First-principles data

Formula & Space group & Case & Method & Remark & Calculated band gap [eV] & measured \\
\hline
Ag3AuInSn & P3m1 & on the lattice of Pd3AuInSn & DFT-LDA & - & 0.0 & - \\
Co$_5$IrNi$_3$ & P31m & - & HSE06 hybrid DFT & doubtful: the cell isn't fully relaxed & 0.0 & - \\
KBiSe$_2$ & R3m & pressurized to 1.5 GPa & DFT-LDA & - & 1.0 & KBiSe2 (R-3m) at ambient pressure: band gap 1.09 eV (powder, diffuse reflectance) \\
orthorhombic BaO$_{3}$Pt & Cmcm & - & HSE06 hybrid DFT & - & 2.5 & - \\
Ba$_2$Bi$_2$O$_2$S$_3$ & C2/m & - & r2SCAN meta-GGA & - & 1.9 & - \\
CdAt$_2$ & P4$_2$/nmc & - & RS-DDH & - & 2.6 & - \\
Al$_3$GaPNAs$_2$ & Amm2 & - & HISS & - & 0.2 & - \\
Ti2VCN2 & Cm & - & DFT-LDA & - & 0.0 & - \\
Nb$_2$N$_2$SO & P$\bar{1}$ & - & evGW@r2SCAN & - & 1.0 & - \\
Ti3S & Cmcm & - & HSE06 hybrid DFT & - & 0.0 & Ti3S (phase not stated): band gap 0 eV (metallic, no gap) \\
AgIn$_3$Sb$_2$Te$_2$ & P$\bar{4}$m2 & - & optB88-vdW & - & 0.0 & - \\
PbBrI & R-3m & -1% biaxial strain in the (0001) plane & HSE12s & - & 2.7 & - \\
K$_2$Li$_4$PSb & Pmm2 & - & HISS+SOC & - & 1.6 & - \\
YGe$_2$TaO$_8$ & I$\bar{4}$m2 & lattice parameters set to ScGe$_2$TaO$_8$ values & DD-r2SCANH+SOC & - & 6.4 & - \\
Ca$_2$Sn$_2$SbP & P4mm & - & HSE03 & - & 0.0 & - \\
LuZnNO & P4/mmm & - & r2SCAN+rVV10 & - & 0.3 & - \\